* tetragonal MgF₂: hybrid DFT (HSE06) calculated band gap 9.47 eV [expt.: band gap = 12.4 eV (reflectance)]
* Mo-Co-Ni compound MoCo₂Ni [P4/mmm]: DFT (PBEsol) elastic constant C33 410.9 GPa, elastic constant C44 165.2 GPa, Poisson's ratio (Hill average) 0.293, longitudinal speed of sound in a polycrystal 6.740 km/s, transverse speed of sound in a polycrystal 3.644 km/s, elastic Debye temperature 541.0 K
* calcium magnesium rhodium oxide Ca₂MgRhO₆ [R3̄], -1.2% biaxial strain in the (0001) plane: hybrid DFT (HSE06) (remark: not the ground state) calculated band gap 0.93 eV
* potassium tin bromide K₂SnBr₆ [I4/m]: DFT (r2SCAN) volume 33.2 Å³ per atom
* Ta15Ru [Pm-3m]: DFT (r2SCAN) density of states within about 0.4 eV of the Fermi level 1.128 states/eV per atom
* barium magnesium silver silicide BaMg₂AgSi [I4mm], +1% biaxial strain in the (001) plane: DFT (r2SCAN) calculated band gap 0.00 eV
* Fe5Mn3 [I4/mmm]: SCAN+rVV10 (remark: doubtful) net moment 1.91 μB per atom
* Ru-Ni-Ga compound Ru₂NiGa₂ [I4mm]: MACE-MPA-0 (machine-learned potential) lowest optical phonon at the zone centre (negative if imaginary) 103.0 cm⁻¹
* WV₂Se₄Te₂ [P3m1], spins ferromagnetic: rev-vdW-DF2 energy of formation -0.47 eV per atom
* Ga₂AlP₂As [I4/mmm]: PBEsol+D3(BJ) energy of formation -0.16 eV per atom
* Sb₂GaP₃ [Immm]: PET-OMat-S (machine-learned potential) lowest optical phonon at the zone centre (negative if imaginary) -128.3 cm⁻¹
* Si3GeO8 [I-42m]: SevenNet-l3i5 (machine-learned potential) (remark: doubtful: it includes the strain energy of another functional's geometry) energy of formation -2.24 eV per atom
* Pb₂SiS₄ [P2₁/m]: WC (remark: doubtful: it includes the strain energy of another functional's geometry) energy of formation -0.61 eV per atom
* Ta-Pd-Al-In compound Ta₂Pd₂AlIn [P4̄m2]: DFT (r2SCAN) (remark: doubtful) mean electron mass 0.38 electron masses
* Pd-Al compound Pd₅Al [Cmmm]: MS-B86bl (remark: doubtful: it includes the strain energy of another functional's geometry) energy of formation -0.48 eV per atom
* Rh-Ag-Ir compound RhAgIr₆ [P4/mmm]: HSE12s lowest optical phonon at the zone centre (negative if imaginary) 99.60 cm⁻¹
* CsKGe₂H₆ [Pm]: vdW-DF3-opt2 hole mass (harmonic mean over directions) 1.184 m_e
* cadmium cobalt oxide CdCoO₂ [P4/mmm]: rSCAN (remark: doubtful: it includes the strain energy of another functional's geometry) energy of formation -0.98 eV per atom
* SiTe₃ [P4/mmm]: MACE-MPA-0 (machine-learned potential) elastic constant C44 7.04 GPa, Poisson's ratio (Hill average) 0.323
* C4H12F4O2Se2Sn2 [P-1], at 0.5 GPa: r²SCAN+D3(BJ) mean electron mass 1.48 electron masses
* AgP₃O₈ [C2/m]: TPSS energy of formation -1.74 eV per atom
* TaNi [Pnma]: DFT (PBEsol) energy of formation -0.20 eV per atom
* In₂Al₄As₃P₃ [P3m1], +1.5% biaxial strain in the (0001) plane: hybrid DFT (HSE06) lattice constant a 4.098 Å, lattice constant c 19.68 Å, density 3.802 g/cm³, mean distance to the nearest neighbour 2.431 Å, shortest distance from As to its first shell of neighbours 2.443 Å, longest distance from As to its first shell of neighbours 2.640 Å
* CuClI [P-1], P-1 order with 54% unlike pairs: PBEsol+DMFT largest lasting moment of a d shell in the paramagnet 0.015 μB, largest instantaneous moment of a d shell 0.302 μB, mass enhancement of the quasiparticles 1.002